First-principles data

Formula  Symmetry  System  Method  Remark  Result  experiment
Hf2V2C3N  R-3m  -  DFT (r2SCAN)  -  electronic DOS in a window of about ±0.2 eV centered on the Fermi energy 0.310 states/eV per atom; polycrystalline shear modulus in the Voigt-Reuss-Hill approximation 188.4 GPa; Young's modulus (Voigt–Reuss–Hill average) 459.2 GPa; c11 508.7 GPa; c12 137.3 GPa; c13 164.8 GPa  -
CaSnO3  P4/mbm  -  r2SCAN+D3(BJ)  -  median energy of optical excitations 9.134 eV  -
Hf3GeO  Cmcm  -2.4% uniaxial strain along [100]  DFT (r2SCAN)  -  strain energy per atom 5.263 meV atom⁻¹; uniaxial normal stress (compression negative) -4.248 GPa  -
Pt6Sc2B  Fm-3m  -  vdW-DF3-opt1  -  average volume per atom 15.1 Å^3/atom  -
Bi4Ca4O8IBr3  Cm  ε_biax = -0.5% in the (010) plane  MACE-MPA-0 (machine-learned potential)  -  average volume per atom 21.2 Å^3/atom  -
TaNb2MoS8  P-6m2  -  GFN1-xTB (tight binding)  doubtful: it relaxed to a cell whose proportions differ from the given one's by over 8%  electronic DOS in a window of about ±0.4 eV centered on the Fermi energy 0.664 states/eV per atom  -
L12 PtNi3  Pm-3m  -  DFT (r2SCAN)  -  electronic DOS in a window of about ±0.2 eV centered on the Fermi energy 1.203 states/eV per atom; average band velocity magnitude at EF 3.057 10⁵ m/s; spin polarization near the Fermi level -74.67 %; maximum atom-resolved spin moment 0.913 μB  -
BeHg4Te5  I-4  -  hybrid DFT (HSE06)  -  theoretical band gap Eg 0.63 eV  -
SnS2 (tin disulfide)  P42/nmc  -  DFT (LDA)  -  bulk modulus B0 37 GPa  SnS2 (P-3m1): bulk modulus 27.9 GPa
Ga6Co5V  Immm  -  PET-OMat-S (machine-learned potential)  -  ΔEf -0.21 eV per atom  -
rhombohedral graphite (carbon)  R-3m  uniaxial [1-100] strain of +2.4%  SCAN+rVV10  -  average volume per atom 8.9 Å^3/atom  unstrained C (R-3m): volume 8.74 Å³/atom (diffraction)
LuSi2 (lutetium disilicide)  I41/amd  -  optB88-vdW  -  ΔEf -0.34 eV per atom  -
Al4GaIr5  P4/mmm  -  CHGNet 0.3.0 (machine-learned potential)  -  average volume per atom 13.8 Å^3/atom  -
CuCo3  P-6m2  ε_biax = -1.6% in the (0001) plane  DFT-PBEsol  -  out-of-plane strain ε⊥ for the (0001) orientation 1.034 %  -
CoIrZr6  I4/mmm  lattice parameters set to Ti6IrCo values  DFT (r2SCAN)  -  electronic DOS in a window of about ±0.2 eV centered on the Fermi energy 0.782 states/eV per atom  -
Ga3As2Se  P-3m1  -  SevenNet-l3i5 (machine-learned potential)  -  c44 22.63 GPa; Poisson's ratio (Voigt–Reuss–Hill average) 0.354; longitudinal acoustic velocity (polycrystalline average) 3.795 km/s; polycrystalline transverse sound velocity 1.803 km/s; θD from the mean sound velocity 222.9 K  -
Co4VGe6  I-42m  -  DFT-PBEsol  -  magnetization M 0.27 μB/atom  -
COSe  R3m  -  HSE06+D3  -  lattice constant a 6.649 angstrom; lattice parameter c 6.036 angstrom; theoretical density 2.306 g cm⁻³; nearest-neighbor distance averaged over all atoms 1.340 angstrom; min. C–1NN distance 1.159 angstrom; longest C–neighbour distance in the first coordination sphere 1.159 angstrom  -
Mg2Au2Ga  Immm  -  BEEF-vdW  -  electronic DOS in a window of about ±0.2 eV centered on the Fermi energy 0.289 states/eV per atom  -
VMgI4  C2/m  parallel spin configuration  r2SCAN+D3(BJ)  -  magnetization M 0.50 μB/atom  -
Nb2Mg3O8  C2/m  uniaxial [100] strain of -2%  MACE-MPA-0+D3(BJ) (machine-learned potential)  -  average volume per atom 12.0 Å^3/atom  -
Hg2U  P6/mmm  -  DFT-PBEsol  -  magnetization M 1.05 μB/atom  -
SnC2O4 (tin(II) oxalate)  C2/c  ε_biax = -1.5% in the (001) plane  r2SCAN+rVV10  doubtful  mh* (harmonic average over directions) 1.373 m_0  -
NiRu3Co2  Amm2  +3% biaxial strain in the (100) plane  DFT-PBEsol  -  average volume per atom 12.4 Å^3/atom  -